Computed values

crystal & symmetry & case & method & cell volume per atom [A^3/atom] & experimental value \\
\hline
PdNiSn intermetallic & P4/nmm & - & vdW-DF2 & 18 & - \\
neodymium copper oxide NdCuO3 & Pm-3m & - & GGA-PBEsol & 11 & - \\
molybdenum tin carbide MoSn4C5 & P3m1 & - & BEEF-vdW & 16 & - \\
C10H12N2O8S2 & P-1 & - & rVV10 & 10 & volume = 10.53 Å³/atom (diffraction) \\
Al4Mn4WCr3Mo4 & P-43m & - & SevenNet-l3i5 (machine-learned potential) & 13 & - \\
iron aluminum germanide Fe9Al2Ge & P-3m1 & - & MACE-MPA-0 (machine-learned potential) & 12 & - \\
Hf4TiSSe9 & P3m1 & - & vdW-DF3-opt1 & 24 & - \\
Nb5Cu intermetallic & P4/mmm & - & GGA-PBEsol & 17 & - \\
AuNCO & Cmcm & at 8 GPa & r2SCAN+D3(BJ) & 12 & - \\
Mn6Te5S & R3 & -0.8% uniaxial strain along [11-20] & PET-OMat-S (machine-learned potential) & 22 & - \\
Nb3Au & Pm-3n & +3% biaxial strain in the (111) plane & MACE-MPA-0 (machine-learned potential) & 18 & unstrained Nb3Au (Pm-3n): volume = 17.73 Å³/atom (diffraction) \\
Ni5Ag3In4 & P3m1 & - & GGA-PBEsol & 15 & - \\
monoclinic iron orthoniobate & P2/c & +2% biaxial strain in the (001) plane & MACE-MPA-0 (machine-learned potential) & 12 & unstrained FeNbO4 (P2/c): volume = 10.82 Å³/atom (diffraction) \\
Co2Y2LaB2O3 & I4/mmm & - & r2SCAN meta-GGA & 13 & - \\
cesium copper arsenide CsCuAs & C2/m & -0.5% biaxial strain in the (100) plane & PET-OMAD-S (machine-learned potential) & 30 & - \\
MgPb3TeS2Se & P1 & at 1 GPa & PET-MAD-S 1.6 (machine-learned potential) & 27 & - \\